Simulation summary

Ge4Si (space group C2/m), (100) surface, 11.6 Å film, hydrogen-capped by HSE06@PBE => theoretical band-gap energy 1.47 eV; vs measured: bulk Ge0.8Si0.2 (diamond, random alloy, Fd-3m): band gap 0.85 eV (300 K)
indium (In), slab model of the (111) surface, approx. thickness 8 Å, Au instead of the outermost In by DFT-PBE => theoretical band-gap energy 0.00 eV
In2NP, slab model of the (100) surface, ~8 Å thick, indexed on the ordered crystal's axes by PBE+D3(BJ) => ionization energy 5.24 eV
Ti2CGe MAX phase (space group P63/mmc), Mo incorporated on the Ti sublattice, 1 out of 16 by DFT-PBE => lattice constant a 3.081 Å, c-axis lattice parameter 13.03 Å, average distance from the impurity site to the 3 nearest atoms 2.134 Å, relative change in volume per atom -0.435 %
Co3VN (space group P4/mmm) by DFT-PBEsol => lattice constant a 3.646 Å, c-axis lattice parameter 3.816 Å, ρ 7.911 g cm⁻³, nearest-neighbor distance averaged over all atoms 1.991 Å, Co–neighbour distance averaged over the 2 closest atoms 2.075 Å
SnSi2O6 (space group C2), neutral Sn vacancy defect, 36 atoms per supercell, pure elements as reference by SCAN (remark: doubtful: it includes the strain energy of another functional's geometry) => defect formation energy 11.41 eV
ZrHfAs2 (space group P-6m2), Sn incorporated on the As sublattice (next to 6 Zr), 1 out of 16 by DFT-PBE => lattice constant a 3.834 Å, c-axis lattice parameter 12.91 Å, average distance from the impurity site to the 6 nearest atoms 2.916 Å, relative change in volume per atom 1.228 %
NbTa2N3 (space group P-62m) by DFT-PBEsol => formation enthalpy -1.37 eV/atom
Sr2AgO4 (space group I4/mmm), (001) surface, 6.2 Å film by DFT (LDA) (remark: doubtful: it includes the strain energy of another functional's geometry) => surface energy γ 0.89 J/m2
cubic perovskite calcium titanate by optB88-vdW => isotropic shear modulus μ (Hill approximation) 108.9 GPa, Hill-averaged Young's modulus 272.8 GPa, C11 353.7 GPa, C12 99.42 GPa, C44 98.13 GPa, νH 0.253; vs measured: CaTiO3 (perovskite, Pnma): shear modulus 104 GPa (isotropic aggregate value), Poisson's ratio 0.25
InSbSe3, neutral Sb on the In site in a sheet, 20 atoms per supercell, pure elements as reference by DFT (LDA) (remark: doubtful: it includes the strain energy of another functional's geometry) => defect formation energy 0.55 eV
Al3GaB2N6 (space group Cm), neutral N vacancy defect (site 6 of 6), 36 atoms per supercell by DFT-PBEsol => theoretical maximum gap around the Fermi energy 2.366 eV, theoretical ε(lowest unoccupied) − ε(highest occupied) 0.000 eV
GaInAs2 (100) surface (space group Pmn21), 4.2 Å thick film by LAK (remark: doubtful: it includes the strain energy of another functional's geometry) => surface energy γ 0.48 J/m2
Ni2Pt (100) surface (space group Immm), 6.7 Å thick film by SevenNet-l3i5 (machine-learned potential) => surface energy γ 2.56 J/m2
MgSn5O6 (space group Pm), sheet, 1 layer by HSE06@PBE (remark: doubtful) => electron affinity (EA) 2.07 eV
wurtzite silicon carbide (10-10) surface, 10.7 Å film with H-terminated surfaces by DFT-PBE => ionization energy 4.98 eV
CoNiSi4 (space group P4/mmm) by DFT-r2SCAN => DOS within ~0.4 eV of EF 0.176 states/eV per atom
GeSi2N4 (space group I-42d), neutral Si vacancy, 28-atom cell by DFT-PBEsol => total spin moment ms of the cell 4 μ_B, maximum atom-resolved spin moment 0.465 μ_B
ZrHf3O8 (space group P1) by DFT-r2SCAN (remark: doubtful) => hole effective mass mh* harmonically averaged over directions 2.529 m_0
InAlSc2Y2N6 (space group Cm) by DFT-PBEsol => hole effective mass mh* harmonically averaged over directions 0.467 m_0, mixing enthalpy with respect to C2/m Y2Sc3InN6 and C2/m Y2Al3InN6 38.94 meV/atom
AlGa2InP4 (space group R3m), neutral Al on the P site (site 3 of 8), 48 atoms per supercell by DFT-PBEsol => theoretical ε(lowest unoccupied) − ε(highest occupied) 0.000 eV
BiSb3Se3Te3 (space group Cm), P incorporated on the Se sublattice (site 2 of 3), 1 out of 9 by PBE+D3(BJ) => theoretical maximum gap around the Fermi energy 0.298 eV, theoretical ε(lowest unoccupied) − ε(highest occupied) 0.000 eV
Sb6Se4Te5 (space group P1), neutral Sb on the Te site (site 4 of 5), 30 atoms per supercell by PBE+D3(BJ) => average outward displacement of the defect's nearest neighbors -0.106 Å, maximum atomic displacement in the host lattice 0.144 Å
Cu2Co (100) surface (space group I4/mmm), 4.9 Å thick film by DFT-PBEsol => nearest-neighbor distance averaged over all atoms 2.335 Å, geometric slab thickness excluding atomic radii 3.674 Å, closest atom–atom distance 2.133 Å
wurtzite ZnS (space group P63mc) by PET-MAD-S 1.6+D3(BJ) (machine-learned potential) => cell volume per atom 19.3 Å³ per atom; vs measured: volume 19.81 Å³/atom (diffraction)
SnCdSb2 (space group P3m1) by optB88-vdW (remark: without LO-TO splitting) => ω_max(Γ) 169 cm^-1
AlIn2P3 (010) surface (space group Imm2), 12.2 Å thick film by DFT-PBEsol => nearest-neighbor distance averaged over all atoms 2.421 Å, geometric slab thickness excluding atomic radii 10.39 Å, closest atom–atom distance 2.359 Å
BaCO3 (space group Pnma), (001) surface, 8.9 Å film by DFT (LDA) => surface energy γ 0.65 J/m2
molybdenum diselenide (MoSe2), P incorporated on the Se sublattice in a sheet, doped with 12.5% phosphorus by DFT-r2SCAN (remark: doubtful) => ionization energy 5.44 eV
ZnGe2O5 (space group Cmcm) by rigid-ion Morse (force field) => bulk modulus 191 GPa
NbWS2Se2 (space group Pm) by PBE+D3(BJ) => average layer spacing d_avg 6.064 Å
calcium carbide (CaC2) (space group I4/mmm), (001) facet, 12.7 Å thick film by DFT-r2SCAN => electron affinity (EA) 4.31 eV